Computed values

Q: What does PBEsol give for orthorhombic Ga₂In₂As₃P [Fmm2, No. 42]?
A: The density is 5.264 g/cm³, the mean distance to the nearest neighbour is 2.460 Å, the lattice constant a is 8.195 Å, the lattice constant b is 8.222 Å, the lattice constant c is 11.70 Å and the mean distance from P to its 4 nearest neighbours is 2.465 Å.

Task: estimate the PBE result for orthorhombic PdNi₃ [Pmmn, No. 59].
Answer: net moment 0.6 μB per atom
Experimentally, Ni0.75Pd0.25 (alloy, Fm-3m) has a saturation moment per atom of 0.59 μB.

Task: estimate the rev-vdW-DF2 result for orthorhombic Ge₂STe [Pmc2₁, No. 26].
Answer: lattice constant a 3.955 Å, lattice constant b 4.472 Å, lattice constant c 11.16 Å, density 5.129 g/cm³, mean distance to the nearest neighbour 2.528 Å and mean distance from Te to its 3 nearest neighbours 2.792 Å

Task: estimate the PBE result for the (10-10) surface of NiAs-type MnSb [P63/mmc] (10.6 Å film).
Answer: density of states within about 0.2 eV of the Fermi level 0.555 states/eV per atom, spin polarisation near the Fermi level 6.40 % and largest spin moment on one atom 3.424 μB

Q: What does PBEsol give for a (111) slab of cubic Pd₃Gd [Pm3̄m, No. 221] (7.1 Å thin film) (remark: doubtful)?
A: The spin polarisation near the Fermi level is 7.23 %.

Q: What does MACE-MPA-0 (machine-learned potential) give for Sn2Pt2S3Se3Te2 [Pm] (remark: doubtful: it relaxed to a cell whose proportions differ from the given one's by over 8%)?
A: The bulk modulus is 19 GPa.

Q: What does PBEsol give for a vanadium atom occupying a Ge lattice site in monoclinic GeSi₂O₆ [C2, No. 5] (1 of 4 replaced)?
A: The lattice constant a is 8.813 Å, the lattice constant b is 4.934 Å, the lattice constant c is 5.510 Å, the mean distance from the doped site to its 4 nearest neighbours is 1.776 Å and the change in volume per atom is 1.745 %.

Q: What does PBE give for a Zn atom occupying a Si lattice site (Zn_Si) (next to 1 Ge, 4 Mo, 4 Si and 1 Ta) in tetragonal MoTaGeSi₃ [P4mm, No. 99] (doped with 16.7% zinc)?
A: The density of states within about 0.4 eV of the Fermi level is 0.386 states/eV per atom.

Q: What does PBE give for a neutral vacant Ti site (Va_Ti) (site 2 of 3) in monoclinic Ti₅TlSe₈ [C2/m, No. 12] (28 atoms/cell)?
A: The mean outward shift of the defect site's first shell of neighbours is -0.045 Å and the largest shift of a host atom is 0.724 Å.

Q: What does PET-OMat-S (machine-learned potential) give for a (001) slab of monoclinic TiHfSi₄ [P2/c, No. 13] (9.0 Å thin film)?
A: The surface energy is 1.6 J/m².

Task: estimate the PBE result for Sb substituting for Sn in Mg2SnGeO6 [R3] (1 in 4).
Answer: net spin moment of the cell 0.926 μB and largest spin moment on one atom 0.130 μB

Task: estimate the PBEsol result for a (112̄0) slab of trigonal Al₃NPAs [P3m1, No. 156] (7.3 Å thin film).
Answer: ionization potential 5.3 eV

Task: estimate the HSE06 result for a (112̄0) slab of trigonal Ge₃Si [P3m1, No. 156] (5.9 Å thick hydrogen-passivated film).
Answer: electron affinity 2.7 eV

Q: What does HSE06 give for a neutral vacant Te site (Va_Te) (next to 3 Cd and 1 Hg) in triclinic Hg₃Cd₃Se₂Te₄ [P1, No. 1] (24 atoms/cell)?
A: The theoretical widest gap near the Fermi level is 0.919 eV and the theoretical gap between filled and empty levels is 0.919 eV.

Task: estimate the PBEsol result for a Cd atom occupying an Al lattice site (Cd_Al) (site 1 of 3) in rhombohedral Al₅Ag₂ [R3̄m, No. 166] (doped with 20% cadmium).
Answer: density of states within about 0.4 eV of the Fermi level 0.337 states/eV per atom

Q: What does revTPSS give for a (001) slab of monoclinic silver(II) oxide (10.7 Å thin film) (remark: doubtful: it includes the strain energy of another functional's geometry)?
A: The surface energy is 0.9 J/m².